Compound & Space group & System & Method & Remark & Result & lab value \\
\hline
MnRh$_2$SeO$_8$ & P2/m & - & HSE06 & - & largest local spin magnetic moment μ$_{spin}$ 2.874 μ_B & - \\
Pb$_4$MnSe$_2$Te$_3$ & I4mm & - & TPSSh & not the ground state & largest local spin magnetic moment μ$_{spin}$ 4.512 μ_B & - \\
LiCrTe$_2$ & P$\bar{3}$m1 & - & HSE06 & - & largest local spin magnetic moment μ$_{spin}$ 3.295 μ_B & ordered moment = 3.09 μB (for Cr, 1.8 K, neutron powder diffraction) \\
Na$_2$MnSnSe$_4$ & I$\bar{4}$ & uniaxially strained by -1.2% along [001] & PBEsol & - & largest local spin magnetic moment μ$_{spin}$ 4.106 μ_B; E(ε) − E(0) 0.067 meV per atom; uniaxial normal stress (compression negative) -0.042 GPa & - \\
SrCoGaO6 & P-31c & - & PBEsol & - & largest local spin magnetic moment μ$_{spin}$ 1.344 μ_B & - \\
U2N2Se & P-3m1 & - & HSE03 & - & largest local spin magnetic moment μ$_{spin}$ 1.972 μ_B & ordered moment = 2.3 μB (for U, 4 K, neutron diffraction) \\
CoTiCl6 & R-3 & - & r2SCAN & - & largest local spin magnetic moment μ$_{spin}$ 2.604 μ_B; median energy of optical excitations 4.113 eV & - \\
Ta2MnS2Se4 & P3m1 & spins alternating (10-10) planes & HSE06 & - & largest local spin magnetic moment μ$_{spin}$ 3.664 μ_B & - \\
MnMoSe$_3$Te & Pm & - & r2SCAN+rVV10 & doubtful & largest local spin magnetic moment μ$_{spin}$ 2.844 μ_B & - \\
rutile VO2 & P42/mnm & - & HSE06 & doubtful: the run may have ended in a false, metastable or unconverged electronic or spin state & largest local spin magnetic moment μ$_{spin}$ 0.891 μ_B & - \\
BaMnOsO$_6$ & P312 & UUD spin structure & HSE06 & - & largest local spin magnetic moment μ$_{spin}$ 2.582 μ_B & - \\
GdLuO$_3$ & P6$_3$/mmc & constrained to the GdScO$_3$ lattice & r2SCAN & - & largest local spin magnetic moment μ$_{spin}$ 6.738 μ_B & - \\